| crystal | symmetry | case | functional | result | expt. |
|---|---|---|---|---|---|
| Cu<sub>2</sub>CdSnO<sub>4</sub> | No. 164 | - | DFT-PBE | net magnetic moment 0.00 μB/atom | - |
| 51R-SiC | R3m | +1.5% biaxial strain in the (0001) plane | EDIP (force field) | volume 10.6 Å³/atom | unstrained SiC (51-layer polytype, R3m): volume 10.34 Å³/atom (diffraction) |
| KAgBr<sub>2</sub> | No. 164 | - | PBE0 | computed band gap 3.75 eV | - |
| YScN2 | P4/mmm | - | DFT-PBEsol | bulk modulus 186 GPa | - |